formula & symmetry & system & method & calculated band gap [eV] & measured \\
\hline
orthorhombic InAl₃As₄ & Amm2, no. 38 & (010) biaxial strain, ε = -1% & PBE0@PBE & 2.5 & - \\
Ta2O5 & Pmmn & +3% biaxial strain in the (100) plane & HSE06@PBE & 4.4 & unstrained Ta2O5 (phase not stated): band gap = 4.0 eV (approximate) \\
NaCl-type lutetium bismuthide & - & -0.8% uniaxial deformation along [111] & PBEsol+D3(BJ) & 0.0 & unstrained LuBi (Fm-3m): band gap = 0 eV (metallic, no gap) \\
rhombohedral KLiTa₂O₆ & R3, no. 146 & - & GGA-PBE & 2.9 & - \\